{"compound": "Nd2BeBO2", "space_group": "Immm", "method": "r2SCAN meta-GGA", "remark": "4f moments left out", "magnetization M [μ_B/atom]": 0.00}
{"compound": "NaAlO2", "space_group": "P6_3/mmc, no. 194", "method": "r2SCAN meta-GGA", "magnetization M [μ_B/atom]": 0.00}
{"compound": "AlSb", "space_group": "F-43m, no. 216", "method": "HSE06+D3", "magnetization M [μ_B/atom]": 0.00}
{"compound": "Sc4Tc2AlSi", "space_group": "P4/mmm, no. 123", "method": "r2SCAN meta-GGA", "magnetization M [μ_B/atom]": 0.00}
{"compound": "BaTa3O8", "space_group": "Cmmm, no. 65", "method": "r2SCAN meta-GGA", "magnetization M [μ_B/atom]": 0.00}
{"compound": "ZnSb2O4", "space_group": "P21/c", "method": "r²SCAN+rVV10", "magnetization M [μ_B/atom]": 0.00}
{"compound": "Ni2Te3O8", "space_group": "C2/c, no. 15", "method": "r2SCAN meta-GGA", "magnetization M [μ_B/atom]": 0.00}
{"compound": "LiCoB4", "space_group": "Cmmm", "method": "r2SCAN meta-GGA", "magnetization M [μ_B/atom]": 0.00}
{"compound": "Cs3In2Sb3", "space_group": "Cmcm, no. 63", "method": "r²SCAN+rVV10", "magnetization M [μ_B/atom]": 0.00}
{"compound": "Fe5Ti2WO12", "space_group": "P1, no. 1", "method": "r²SCAN+U", "magnetization M [μ_B/atom]": 0.00}
{"compound": "CuCdO2", "space_group": "P4/mmm", "method": "r²SCAN+U", "magnetization M [μ_B/atom]": 0.00}
{"compound": "Tc7C", "space_group": "P2_1, no. 4", "method": "r2SCAN meta-GGA", "magnetization M [μ_B/atom]": 0.00}
{"compound": "MoBO3", "space_group": "R-3c, no. 167", "method": "DFT (PBEsol)", "magnetization M [μ_B/atom]": 0.00}
{"compound": "YHfZr4GeNbO16", "space_group": "P-42m, no. 111", "method": "r2SCAN meta-GGA", "magnetization M [μ_B/atom]": 0.00}
{"compound": "Cd2GeAs4", "space_group": "Pnma, no. 62", "method": "r²SCAN+rVV10", "magnetization M [μ_B/atom]": 0.00}
{"compound": "ZrTiNb", "space_group": "P3m1, no. 156", "method": "r2SCAN meta-GGA", "magnetization M [μ_B/atom]": 0.00}
{"compound": "Ca6BiO6", "space_group": "I4/mmm, no. 139", "method": "rev-vdW-DF2", "magnetization M [μ_B/atom]": 0.00}
{"compound": "β-NaFeO2-type MgSiN2", "method": "r²SCAN+rVV10", "magnetization M [μ_B/atom]": 0.00}
{"compound": "Dy2MgPd2", "space_group": "P4/mbm, no. 127", "method": "r2SCAN meta-GGA", "remark": "4f moments left out", "magnetization M [μ_B/atom]": 0.00}
{"compound": "Mn4Ti3Ge5O20", "space_group": "P-1, no. 2", "method": "r²SCAN+U", "magnetization M [μ_B/atom]": 0.00}
{"compound": "CaDy3Mn4B16", "space_group": "Pm, no. 6", "method": "r2SCAN meta-GGA", "remark": "4f moments left out", "magnetization M [μ_B/atom]": 0.01}
{"compound": "SrRuO3", "space_group": "Pnma", "method": "r2SCAN meta-GGA", "magnetization M [μ_B/atom]": 0.40, "observed": "saturation moment per atom 0.32 μB (orthorhombic perovskite, single crystal, magnetization)"}
{"compound": "FeGa2N3", "space_group": "Cmc21", "method": "r2SCAN meta-GGA", "magnetization M [μ_B/atom]": 0.00}
{"compound": "CsNi2CoO6", "space_group": "P-31m, no. 162", "method": "r²SCAN+U", "magnetization M [μ_B/atom]": 0.00}